First-principles data

Q: What does r²SCAN give for ZnZrSc2 (space group P4/mmm)?
A: The average Fermi velocity is 2.499 10⁵ m/s, the orientationally averaged unscreened plasma frequency is 3.306 eV, the free-carrier plasma energy in the ab plane is 3.638 eV, the intraband plasma frequency ω_p (E ∥ c) is 2.513 eV, the ρλ perpendicular to the c-axis is 11.38 10⁻¹⁶ Ω m² and the ρλ along the c-axis is 23.23 10⁻¹⁶ Ω m².

Q: What does PET-MAD-S 1.6 (machine-learned potential) give for InAu5 (space group P-6m2) (remark: without LO-TO splitting)?
A: The ω_max(Γ) is 153 cm^-1.

Task: estimate the rMS-RPBEl result for Ga3PAs2 (space group Imm2).
Answer: calculated band-gap energy 0.97 eV

Task: estimate the HSE06 result for wolframite-type NiMoO4 (space group P2/c) (-1.2% uniaxial strain along [100]) (remark: not the ground state; without LO-TO splitting).
Answer: ω_max(Γ) 903 cm^-1
As measured, unstrained NiMoO4 (P2/c) has a highest zone-centre phonon of 852 cm⁻¹ (polycrystal, 295 K, Raman spectroscopy).

Task: estimate the HSE06 result for Ca2PtNi3 (space group R-3m).
Answer: mean density of states in a window of roughly ±0.2 eV centred on E_F 0.433 states/eV per atom

Task: estimate the LDA result for Ru4As6BiP (space group Cm) (remark: doubtful: it includes the strain energy of another functional's geometry).
Answer: mixing enthalpy with respect to Pm Ru2As3P and Pm Ru2As3Bi 13.71 meV/atom

Task: estimate the r²SCAN result for W2Ta (space group Fd-3m) (on the lattice of TaV2).
Answer: mean density of states in a window of roughly ±0.2 eV centred on E_F 0.808 states/eV per atom, orientationally averaged unscreened plasma frequency 4.490 eV and ρ × λ (directional average) 9.399 10⁻¹⁶ Ω m²

Task: estimate the PBEsol result for Sc2SeS (space group P63/mmc) (remark: without LO-TO splitting).
Answer: ω_max(Γ) 370 cm^-1